First-principles data

Q: What does PBE+U give for Eu4Rh7As6 [Im-3m]?
A: The a-axis length is 8.592 Å.

Q: What does PBE+D3(BJ) give for GeSbSe [Pnna] ((001) biaxial strain, ε = -0.75%)?
A: The a-axis length is 5.338 Å, the b is 10.71 Å, the unit-cell parameter c is 12.00 Å, the crystallographic density D_x is 5.296 g/cm3, the mean nearest-neighbour (NN) spacing is 2.482 Å and the shortest Se–X distance (X in the first shell) is 2.392 Å.

Task: estimate the DFT-PBEsol result for Si₄GeSn₃ [Cm].
Answer: a-axis length 13.79 Å, b 4.144 Å, unit-cell parameter c 7.191 Å, crystallographic density D_x 4.436 g/cm3, mean nearest-neighbour (NN) spacing 2.455 Å and lattice parameter β (conventional cell) 99.60 degrees

Task: estimate the PBE+U result for Na₂NiSiO₄ [Pc].
Answer: a-axis length 5.299 Å, b 5.689 Å, unit-cell parameter c 8.694 Å and lattice parameter β (conventional cell) 127.4 degrees

Task: estimate the DFT-PBE result for cubic LaAlO3 [Pm-3m].
Answer: a-axis length 3.812 Å, crystallographic density D_x 6.410 g/cm3, mean nearest-neighbour (NN) spacing 2.064 Å, shortest Al–X distance (X in the first shell) 1.906 Å and maximum distance from Al to its first-shell neighbors 1.906 Å
As measured, it has a = 3.78 Å (perovskite). As measured, LaAlO3 (rhombohedral perovskite, R-3c) has a density of 6.51 g/cm³.

Task: estimate the DFT-PBE result for Mg₂SnS₄ [Pnma] (uniaxially strained by -1.2% along [010]).
Answer: a-axis length 13.16 Å, b 7.503 Å, unit-cell parameter c 6.279 Å, crystallographic density D_x 3.167 g/cm3, mean nearest-neighbour (NN) spacing 2.455 Å and shortest Sn–X distance (X in the first shell) 2.389 Å
Experiment gives Mg2SnS4 (Pnma) a = 12.967, b = 7.511, c = 6.226 Å (single crystal, 296 K, single-crystal X-ray diffraction, on the paper's own axes). Experiment gives unstrained Mg2SnS4 (orthorhombic, Pnma) a density of 3.237 g/cm³ (single crystal, calculated from X-ray cell).

Q: What does DFT-PBE give for Ag₃Cu₃Sn₂ [Pmm2]?
A: The a-axis length is 4.560 Å, the b is 5.937 Å, the unit-cell parameter c is 5.067 Å, the crystallographic density D_x is 9.099 g/cm3, the mean nearest-neighbour (NN) spacing is 2.798 Å and the shortest Cu–X distance (X in the first shell) is 2.716 Å.

Task: estimate the DFT-r2SCAN result for antifluorite magnesium stannide (under an applied pressure of 6 GPa).
Answer: a-axis length 6.521 Å, crystallographic density D_x 4.009 g/cm3, mean nearest-neighbour (NN) spacing 2.824 Å, shortest Sn–X distance (X in the first shell) 2.824 Å, maximum distance from Sn to its first-shell neighbors 2.824 Å and ΔV/V -9.854 %
Measurements on Mg2Sn (Fm-3m) at ambient pressure find a = 6.765 Å (300 K). Measurements on Mg2Sn (antifluorite, Fm-3m) at ambient pressure find a density of 3.53 g/cm³.

Task: estimate the DFT-PBEsol result for TaNb₅AsP₅ [Cm] ((010) biaxial strain, ε = +1.5%).
Answer: a-axis length 12.01 Å, b 3.288 Å, unit-cell parameter c 10.19 Å, crystallographic density D_x 7.535 g/cm3, mean nearest-neighbour (NN) spacing 2.535 Å and shortest Nb–X distance (X in the first shell) 2.522 Å

Task: estimate the PBE+U result for Cs2V2O3F2 [C2/m].
Answer: a-axis length 12.38 Å, b 8.976 Å, unit-cell parameter c 7.101 Å and lattice parameter β (conventional cell) 91.90 degrees

Task: estimate the DFT-PBE result for GaAlSb₂ [R3m] ((0001) biaxial strain, ε = +1.5%).
Answer: a-axis length 4.468 Å, unit-cell parameter c 21.40 Å, crystallographic density D_x 4.582 g/cm3, mean nearest-neighbour (NN) spacing 2.700 Å, shortest Ga–X distance (X in the first shell) 2.699 Å and maximum distance from Ga to its first-shell neighbors 2.722 Å

Task: estimate the DFT-PBE result for Zr₉V₄Rh [P6₃/mmc].
Answer: a-axis length 8.899 Å and unit-cell parameter c 8.138 Å

Q: What does DFT-r2SCAN give for forsterite (magnesium orthosilicate) [Pnma]?
A: The a-axis length is 10.16 Å, the b is 5.962 Å, the unit-cell parameter c is 4.748 Å, the crystallographic density D_x is 3.249 g/cm3, the mean nearest-neighbour (NN) spacing is 1.754 Å and the shortest Si–X distance (X in the first shell) is 1.617 Å.
In experiments on it, a = 4.756, b = 10.198, c = 5.983 Å (olivine, single crystal, 300 K, single-crystal X-ray diffraction, on the paper's own axes) and the density is 3.2 g/cm³ (theoretical density).

Task: estimate the PBE+U result for MgMn₉Zn₂O₁₆ [C2].
Answer: a-axis length 8.266 Å, b 8.194 Å, unit-cell parameter c 9.455 Å and lattice parameter β (conventional cell) 90.10 degrees

Task: estimate the DFT-PBE result for Mg₄HfSiO₈ [C2/m] (uniaxially strained by +2% along [010]).
Answer: a-axis length 10.36 Å, b 6.090 Å, unit-cell parameter c 6.023 Å, crystallographic density D_x 4.636 g/cm3, mean nearest-neighbour (NN) spacing 1.917 Å and shortest O–X distance (X in the first shell) 1.789 Å

Task: estimate the DFT-PBE result for Heusler MnNi₂Ge [Fm3̄m] (under an applied pressure of 5 GPa).
Answer: a-axis length 5.751 Å, crystallographic density D_x 8.554 g/cm3, mean nearest-neighbour (NN) spacing 2.490 Å, shortest Ge–X distance (X in the first shell) 2.490 Å, maximum distance from Ge to its first-shell neighbors 2.490 Å and ΔV/V -2.871 %
When MnNi2Ge (L2_1 Heusler, cubic, Fm-3m) at ambient pressure is measured, a = 5.822 Å (300 K, x-ray diffraction).

Q: What does DFT-PBEsol give for Ga₂AlAsSb₂ [P3m1]?
A: The a-axis length is 4.235 Å, the unit-cell parameter c is 10.35 Å, the crystallographic density D_x is 5.010 g/cm3, the mean nearest-neighbour (NN) spacing is 2.554 Å, the shortest Sb–X distance (X in the first shell) is 2.613 Å and the maximum distance from Sb to its first-shell neighbors is 2.648 Å.

Q: What does DFT-PBE give for SnGeSeTe [R3m] (uniaxially strained by +2% along [0001])?
A: The a-axis length is 4.230 Å, the unit-cell parameter c is 22.24 Å, the crystallographic density D_x is 5.752 g/cm3, the mean nearest-neighbour (NN) spacing is 2.859 Å, the shortest Sn–X distance (X in the first shell) is 2.856 Å and the maximum distance from Sn to its first-shell neighbors is 2.856 Å.

Q: What does DFT-PBEsol give for Mn₅FeSn₂ [Amm2] (under an applied pressure of 10 GPa)?
A: The a-axis length is 4.161 Å, the b is 5.272 Å, the unit-cell parameter c is 9.125 Å, the crystallographic density D_x is 9.423 g/cm3, the mean nearest-neighbour (NN) spacing is 2.460 Å and the shortest Sn–X distance (X in the first shell) is 2.635 Å.

Q: What does DFT-PBEsol give for Ca₂TiVO₆ [P4/mmm] (under an applied pressure of 3 GPa)?
A: The a-axis length is 3.778 Å, the unit-cell parameter c is 7.574 Å, the crystallographic density D_x is 4.224 g/cm3, the mean nearest-neighbour (NN) spacing is 2.038 Å, the shortest Ti–X distance (X in the first shell) is 1.889 Å and the maximum distance from Ti to its first-shell neighbors is 1.921 Å.

Q: What does rev-vdW-DF2 give for FeNbSe₄ [P6̄m2] ((0001) biaxial strain, ε = -1.2%)?
A: The a-axis length is 3.351 Å, the unit-cell parameter c is 12.30 Å, the crystallographic density D_x is 6.450 g/cm3, the mean nearest-neighbour (NN) spacing is 2.502 Å, the shortest Fe–X distance (X in the first shell) is 2.416 Å and the maximum distance from Fe to its first-shell neighbors is 2.416 Å.

Q: What does r²SCAN+D3(BJ) give for WMoP₂I₂ [Pmc2₁] (uniaxially strained by +1% along [001])?
A: The a-axis length is 3.424 Å, the b is 12.65 Å, the unit-cell parameter c is 6.243 Å, the crystallographic density D_x is 7.315 g/cm3, the mean nearest-neighbour (NN) spacing is 2.524 Å and the shortest W–X distance (X in the first shell) is 2.421 Å.

Q: What does DFT-r2SCAN give for NbTa₂C₃ [P6̄2m] (under an applied pressure of 10 GPa)?
A: The a-axis length is 5.224 Å, the unit-cell parameter c is 2.843 Å, the crystallographic density D_x is 12.13 g/cm3, the mean nearest-neighbour (NN) spacing is 2.246 Å and the mean distance d_avg of the 6 nearest atoms from the Ta site is 2.244 Å.

Q: What does DFT-PBEsol give for WO₃ (tungsten trioxide) [Cmcm]?
A: The a-axis length is 5.450 Å, the b is 5.464 Å, the unit-cell parameter c is 7.506 Å, the crystallographic density D_x is 6.889 g/cm3 and the mean nearest-neighbour (NN) spacing is 1.821 Å.
In the lab, WO3 (P21/c) shows a density of 7.16 g/cm³.